First-principles data

| Formula | Symmetry | System | Theory | Remark | Result | measured |
|---|---|---|---|---|---|---|
| indium vanadate-III | - | based on the r2SCAN crystal structure | r2SCAN0 | - | calculated min. direct gap 5.80 eV | - |
| cubic sodium chlorate | - | - | PBEsol | - | static k value 6 | static permittivity 5.9 |
| Lu5Ge3 | P63/mcm | - | B3LYP | - | ΔHf -0.8 eV atom⁻¹ | formation enthalpy -744.8 kJ/mol (298.15 K) |
| potassium blue bronze (K3Mo10O30) | - | - | r2SCAN+rVV10 | - | net magnetic moment μ 0.0 μB/atom | - |
| NaInTe2 | I4/mcm | - | HSEsol | - | ΔHf -0.7 eV atom⁻¹ | - |
| GdScO3 | Pnma | - | vdW-DF-cx | - | length of lattice vector a 5.735 Å; cell parameter along the b axis 7.907 Å; length of lattice vector c 5.459 Å | a = 5.745, b = 7.929, c = 5.481 Å (diffraction, on the paper's own axes) |
| cadmium chromium selenide spinel | - | - | r2SCAN+D3 | D3 may have made this false | aggregate shear modulus 27.5 GPa; polycrystalline Young's modulus E 73.8 GPa; polycrystalline Poisson's ratio ν 0.340; elastic constant C11 99.7 GPa; elastic constant C12 65.2 GPa; elastic constant C13 65.2 GPa | - |
| Fe3P (triiron phosphide) | I-4 | - | OFR2 | - | net magnetic moment μ 1.5 μB/atom | saturation moment per atom 1.44 μB (saturation, extrapolated) |
| marcasite-type ruthenium diarsenide | Pnnm | - | OFR2 | - | ΔHf -0.4 eV atom⁻¹ | - |
| Na2Be4(B2O5)(BO3)2 | P1 | - | r2SCAN | - | length of lattice vector a 8.833 Å; cell parameter along the b axis 12.730 Å; length of lattice vector c 15.227 Å; unit-cell parameter α 90.00 degrees; unit cell parameter beta 89.98 degrees; γ 69.61 degrees | - |
| delafossite copper gallium oxide | - | - | PBEsol | the highest polar mode's | TO(Γ) frequency 620 cm^-1 | - |
| perovskite potassium zinc fluoride | Pm-3m | - | MS2 | - | aggregate shear modulus 38.2 GPa; polycrystalline Young's modulus E 99.2 GPa; polycrystalline Poisson's ratio ν 0.299; elastic constant C11 139 GPa; elastic constant C12 54.3 GPa; elastic constant C13 54.3 GPa | shear modulus 39.2 GPa (Voigt average of measured elastic constants), Poisson's ratio 0.289 (perovskite, 295 K, Hill average of measured single-crystal constants, ultrasonic pulse), C11 134.5 GPa, C12 52.7 GPa |
| CsPbI2Br | Pnma | - | RPBE | - | length of lattice vector a 9.288 Å; cell parameter along the b axis 12.156 Å; length of lattice vector c 9.072 Å | - |
| ceria (CeO2) | - | - | revTPSS | - | aggregate shear modulus 78.0 GPa; polycrystalline Young's modulus E 205 GPa; polycrystalline Poisson's ratio ν 0.315; elastic constant C11 347 GPa; elastic constant C12 104 GPa; elastic constant C13 104 GPa | shear modulus 82.7 GPa (cubic fluorite, ceramic, ultrasonic shear sound speed and XRD density), Young's modulus 249 GPa (fluorite, polycrystal, 298 K), Poisson's ratio 0.3 (fluorite), C11 403 GPa (Brillouin scattering), C12 105 GPa (fluorite, single crystal, 298 K) |
| NaCl-type barium sulfide | - | - | HSEsol | - | ΔHf -2.3 eV atom⁻¹ | formation enthalpy -2.409 eV/atom (alternative value) |
| B2 ScAu | - | - | HSE06+D3 | - | ΔHf -0.9 eV atom⁻¹ | formation enthalpy -152 kJ/mol |
| forsterite (Mg2SiO4) | Pnma | - | BLYP | - | ΔHf -3.0 eV atom⁻¹ | formation enthalpy -2176.9 kJ/mol (forsterite, 298 K) |
| A15 niobium-germanium | - | - | r2SCAN0 | - | ΔHf -0.4 eV atom⁻¹ | - |
| D03 trimanganese silicide | - | - | PBE | - | net magnetic moment μ 0.3 μB/atom | - |
| CdSb-type zinc monoantimonide | - | - | optB88-vdW | - | length of lattice vector a 6.313 Å; cell parameter along the b axis 7.793 Å; length of lattice vector c 8.181 Å | a = 6.205, b = 7.746, c = 8.103 Å (orthorhombic ZnSb, 300 K, powder XRD, on the paper's own axes) |
| FeSi-type OsSi | P213 | - | r2SCAN0 | - | volume per atom 13 A^3/atom | volume 13.22 Å³/atom (diffraction) |
| Si2ON2 | Cmc21 | - | revPBE+D3 | - | elastic constant C33 301 GPa; elastic constant C44 132 GPa; elastic constant C66 71.0 GPa | - |
| NbAu2 | P6/mmm | - | r2SCAN | - | atomization energy per atom 4.59 eV atom⁻¹ | - |
| FeB-type YNi | - | - | r2SCAN+rVV10 | - | atomization energy per atom 4.99 eV atom⁻¹ | - |
| Sn4As3 | R-3m | - | r2SCAN+D4 | - | volume per atom 25 A^3/atom | volume 24.76 Å³/atom (diffraction) |
| tetragonal BiOI | P4/nmm | on the r2SCAN+rVV10 structure | LC-ωPBE | - | calculated band gap 6.8 eV | band gap 1.89 eV |
| Ba2ZnSi2O7 | C2/c | - | r2SCAN0 | - | optical permittivity ε_opt 2.80 | - |
| orthorhombic cobalt monophosphide | - | - | r2SCAN+D4 | - | volume per atom 11 A^3/atom | volume 11.66 Å³/atom (diffraction) |
| 2H-WSe2 | P63/mmc | - | revTPSS | - | length of lattice vector a 3.271 Å; length of lattice vector c 13.586 Å | a = 3.286 Å (synchrotron powder XRD) |
| Ag2VI3O11 | Pbca | - | r2SCANh | - | length of lattice vector a 7.094 Å; cell parameter along the b axis 35.043 Å; length of lattice vector c 7.850 Å | - |
| Na2Ga2GeS6 | Fdd2 | - | r2SCAN+rVV10 | - | atomization energy per atom 3.77 eV atom⁻¹ | - |
| MnSn2 (manganese distannide) | I4/mcm | - | BEEF-vdW | - | Mn spin magnetic moment ms 3.13 μB | ordered moment 2.3 μB (tetragonal, for Mn, neutron diffraction) |